fcc YH2 by optB86b-vdW -> lattice constant a 5.193 angstrom [lab value: a = 5.199 Å (diffraction)]
K2Ca(CO3)2 (space group #166) by LAK -> lattice constant a 5.375 angstrom, c-axis lattice parameter 17.929 angstrom [lab value: a = 5.387, c = 18.16 Å (diffraction)]
α-Ta5Si3 (space group I4/mcm) by PBE0 -> lattice constant a 6.510 angstrom, c-axis lattice parameter 11.887 angstrom [lab value: a = 6.517, c = 11.873 Å (diffraction)]
Cd4As2Br3 (space group Pa-3) by DFT-PBE -> lattice constant a 12.943 angstrom [lab value: a = 12.625 Å (150 K, diffraction)]
Tl4CdI6 (space group P4/mnc) by r²SCAN+rVV10 -> lattice constant a 9.102 angstrom, c-axis lattice parameter 9.706 angstrom [lab value: a = 9.222, c = 9.603 Å (diffraction)]
Mn5Si3-type Y5Si3 by SCAN -> lattice constant a 8.446 angstrom, c-axis lattice parameter 6.385 angstrom [lab value: a = 8.403, c = 6.303 Å]
BaMnF4 (space group #36) by BLYP -> lattice constant a 4.284 angstrom, lattice parameter b 15.619 angstrom, c-axis lattice parameter 6.126 angstrom [lab value: a = 4.237, b = 15.17, c = 6.021 Å (296 K, diffraction, on the paper's own axes)]
GdPd (space group #63) by DFT-PBEsol -> lattice constant a 3.719 angstrom, lattice parameter b 10.525 angstrom, c-axis lattice parameter 4.503 angstrom [lab value: a = 3.736, b = 10.55, c = 4.548 Å (diffraction, on the paper's own axes)]